WC-type NbN (P-6m2) | DFT (LDA) | average DOS within approximately ±0.2 eV of the Fermi level: 0.131 states/eV per atom | orientationally averaged unscreened plasma frequency: 1.746 eV | ħω_p,ab: 1.840 eV | direction-averaged ρλ: 53.08 10⁻¹⁶ Ω m² | (ρλ)_ab: 48.50 10⁻¹⁶ Ω m² | c-axis resistivity–mean free path product: 65.46 10⁻¹⁶ Ω m²; vs lab value: NbN (Fm-3m): plasma energy 8.89 eV (film, Drude-Lorentz fit to a published dielectric function)
ZrLiSe2 (P-3m1, trigonal), -1.5% uniaxial strain along [0001] | DFT-r2SCAN | average DOS within approximately ±0.2 eV of the Fermi level: 0.407 states/eV per atom | Fermi-surface average of vF: 5.159 10⁵ m/s | strain energy per atom: 1.267 meV per atom | longitudinal stress in uniaxial tension (+) or compression (−): -1.351 GPa